DFT results

Mo2Se3Te (P3m1) / GW (G0W0 from PBEsol) / theoretical Eg^dir: 1.390 eV; vs experimental value: Mo2Se3Te (alloy, P63/mmc): optical gap = 1.42 eV (1 layer, photoluminescence peak)
RbAgGeF6 (P3m1), -0.8% uniaxial strain along [0001] / DFT (PBE) / theoretical Eg^dir: 2.984 eV
I1 P1 Zr1, 2D sheet, ε_biax = +3% in plane / HSE06@PBE / theoretical Eg^dir: 2.814 eV
monoclinic Al1 Ga5 P6 (Cm), -3% axial strain along [010] at fixed cross-section / DFT (PBE) / theoretical Eg^dir: 1.701 eV
cubic perovskite BiAlO3, at the lattice parameters of BiFeO3 / DFT (PBE) / theoretical Eg^dir: 1.971 eV
SnSi4Ge5 (Cm), -3% uniaxial strain along [001], other dimensions held / DFT (PBEsol) (remark: doubtful: the gap is so narrow that the bands may be crossed or inverted) / theoretical Eg^dir: 0.439 eV
Ga2TiO5 (C2/c), -0.8% uniaxial strain along [010] / PBE0 / theoretical Eg^dir: 4.987 eV
orthorhombic Bi1 Li1 Se6 Zr2 (Pmm2), 1.5 GPa / GLLB-SC / theoretical Eg^dir: 1.596 eV